Computed values

MgGeSi2N4 [I-4], pressurized to 4 GPa by r2SCAN (remark: doubtful: so small a gap may close between the k-points) -> theoretical Eg 0.05 eV
ZrWTi2C4 [R-3m] by r2SCAN -> atomic volume 10.9 Å³/atom
Hf2ZrSe3Te3 [P3m1], (0001) in-plane biaxial strain of +1% by PBE+D3(BJ) -> average DOS within approximately ±0.2 eV of the Fermi level 0.207 states/eV per atom, E_strained − E_unstrained 1.720 meV per atom, average in-plane normal stress (+ tensile, − compressive) 1.034 GPa
rock-salt RbH [Fm-3m], -0.75% biaxial strain in the (001) plane by PBEsol -> theoretical min. direct gap 2.676 eV [expt.: unstrained RbH (Fm-3m): optical gap = 4.91 eV (at an unstated temperature, by optical transmission)]